HgZn$_{3}$Te$_{4}$ (#156) | GGA-PBE (remark: without LO-TO splitting) | maximum zone-center phonon frequency (no LO-TO splitting) 182 cm⁻¹
NbWS$_{2}$Se$_{2}$ (#156) | GFN1-xTB (tight binding) (remark: doubtful: it relaxed to a cell whose proportions differ from the given one's by over 8%; without LO-TO splitting) | maximum zone-center phonon frequency (no LO-TO splitting) 407 cm⁻¹
MoWS6 (P4mm) | PET-OMAD-S (machine-learned potential) (remark: doubtful: it relaxed to a cell whose proportions differ from the given one's by over 8%; without LO-TO splitting) | maximum zone-center phonon frequency (no LO-TO splitting) 529 cm⁻¹
ScInN$_{2}$ (#166), under biaxial strain of +1.5% in the (0001) plane, other dimensions fixed | PET-OMat-S+D3(BJ) (machine-learned potential) (remark: without LO-TO splitting) | maximum zone-center phonon frequency (no LO-TO splitting) 545 cm⁻¹
HfNbO4 (Pc) | MACE-MPA-0 (machine-learned potential) (remark: without LO-TO splitting) | maximum zone-center phonon frequency (no LO-TO splitting) 630 cm⁻¹
hcp Zr, biaxially strained by -1.2% in the (0001) plane | GGA-PBEsol (remark: without LO-TO splitting) | maximum zone-center phonon frequency (no LO-TO splitting) 168 cm⁻¹
CaY (#221), -3% strain along [110], no Poisson relaxation | PET-MAD-S 1.6 (machine-learned potential) (remark: without LO-TO splitting) | maximum zone-center phonon frequency (no LO-TO splitting) 185 cm⁻¹
MgZnO2 (Pmc21), +1.6% uniaxial strain along [100] | PET-MAD-S 1.6 (machine-learned potential) (remark: without LO-TO splitting) | maximum zone-center phonon frequency (no LO-TO splitting) 559 cm⁻¹
CdZn$_{4}$Te$_{5}$ (#160) | Stillinger-Weber (force field) (remark: without LO-TO splitting) | maximum zone-center phonon frequency (no LO-TO splitting) 275 cm⁻¹
spherocobaltite (cobalt(II) carbonate), on the lattice of MnCO3 | MACE-MPA-0 (machine-learned potential) (remark: without LO-TO splitting) | maximum zone-center phonon frequency (no LO-TO splitting) 1166 cm⁻¹
Li2GeO3 (Cmc21), -0.5% biaxial strain in the (010) plane | GGA-PBE (remark: without LO-TO splitting) | maximum zone-center phonon frequency (no LO-TO splitting) 768 cm⁻¹
hexagonal InN, -0.75% uniaxial deformation along [1-100] | PET-OMat-S (machine-learned potential) (remark: without LO-TO splitting) | maximum zone-center phonon frequency (no LO-TO splitting) 540 cm⁻¹ [lab value: InN (F-43m): highest zone-centre phonon = 457 cm⁻¹ (film, Raman scattering)]
Al$_{2}$SbAs (#156) | r2SCAN+rVV10 (remark: without LO-TO splitting) | maximum zone-center phonon frequency (no LO-TO splitting) 366 cm⁻¹
Sn$_{3}$GeSi$_{2}$N$_{8}$ (#6) | PET-MAD-S 1.6 (machine-learned potential) (remark: without LO-TO splitting) | maximum zone-center phonon frequency (no LO-TO splitting) 973 cm⁻¹
CdPtCl$_{6}$ (#148) | SevenNet-l3i5 (machine-learned potential) (remark: without LO-TO splitting) | maximum zone-center phonon frequency (no LO-TO splitting) 323 cm⁻¹
Fe$_{9}$AuSn$_{2}$ (#65) | MACE-MPA-0 (machine-learned potential) (remark: without LO-TO splitting) | maximum zone-center phonon frequency (no LO-TO splitting) 220 cm⁻¹
CrMnSTe (#156) | SevenNet-l3i5 (machine-learned potential) (remark: without LO-TO splitting) | maximum zone-center phonon frequency (no LO-TO splitting) 283 cm⁻¹
wurtzite AlSb (P63mc), -1.5% uniaxial strain along [0001] | PET-OMat-S (machine-learned potential) (remark: without LO-TO splitting) | maximum zone-center phonon frequency (no LO-TO splitting) 316 cm⁻¹ [lab value: unstrained AlSb (F-43m): highest zone-centre phonon = 319 cm⁻¹ (infrared reststrahlen reflectivity)]
YTaS$_{4}$ (#15) | SevenNet-l3i5 (machine-learned potential) (remark: without LO-TO splitting) | maximum zone-center phonon frequency (no LO-TO splitting) 413 cm⁻¹
In$_{2}$AlNSb$_{2}$ (#119) | PET-OMAD-S (machine-learned potential) (remark: without LO-TO splitting) | maximum zone-center phonon frequency (no LO-TO splitting) 378 cm⁻¹
osbornite (TiN) | PW91 (remark: without LO-TO splitting) | maximum zone-center phonon frequency (no LO-TO splitting) 509 cm⁻¹
beta-K$_{2}$CO$_{3}$ | GGA-PBE (remark: without LO-TO splitting) | maximum zone-center phonon frequency (no LO-TO splitting) 1372 cm⁻¹
Cd$_{5}$S$_{2}$Se$_{2}$Te (#119), -1.5% uniaxial deformation along [001] | PET-OMat-S (machine-learned potential) (remark: without LO-TO splitting) | maximum zone-center phonon frequency (no LO-TO splitting) 249 cm⁻¹
GeSi2 (Imma), at 3 GPa | GGA-PBEsol (remark: without LO-TO splitting) | maximum zone-center phonon frequency (no LO-TO splitting) 514 cm⁻¹
BaTi$_{2}$HfO$_{6}$ (#123) | PET-OMat-S (machine-learned potential) (remark: without LO-TO splitting) | maximum zone-center phonon frequency (no LO-TO splitting) 820 cm⁻¹
KMgScN$_{2}$ (#115), +2.4% strain along [001], no Poisson relaxation | GGA-PBEsol (remark: without LO-TO splitting) | maximum zone-center phonon frequency (no LO-TO splitting) 501 cm⁻¹
InS (C2/m), +1% biaxial strain in the (001) plane, other dimensions held | r2SCAN+rVV10 (remark: without LO-TO splitting) | maximum zone-center phonon frequency (no LO-TO splitting) 296 cm⁻¹ [lab value: unstrained InS (Pnnm): highest zone-centre phonon = 317.6 cm⁻¹ (single crystal, 300 K, Raman scattering)]
BaMg$_{2}$PAs (#99) | PET-OMat-S+D3(BJ) (machine-learned potential) (remark: without LO-TO splitting) | maximum zone-center phonon frequency (no LO-TO splitting) 379 cm⁻¹
SiGe (P21/m), -1.2% biaxial strain in the (001) plane | GGA-PBE (remark: without LO-TO splitting) | maximum zone-center phonon frequency (no LO-TO splitting) 482 cm⁻¹ [lab value: Si0.5Ge0.5 (diamond-type random alloy, Fd-3m): highest zone-centre phonon = 490 cm⁻¹ (film, 300 K, Raman scattering)]
GaAlBi$_{2}$ (#115) | GGA-PBEsol (remark: without LO-TO splitting) | maximum zone-center phonon frequency (no LO-TO splitting) 290 cm⁻¹
InGaPAs (#25), biaxially strained by +0.75% in the (001) plane | GGA-PBE (remark: without LO-TO splitting) | maximum zone-center phonon frequency (no LO-TO splitting) 303 cm⁻¹
B$_{2}$CS (#160), at 3 gigapascals | GGA-PBEsol (remark: without LO-TO splitting) | maximum zone-center phonon frequency (no LO-TO splitting) 1052 cm⁻¹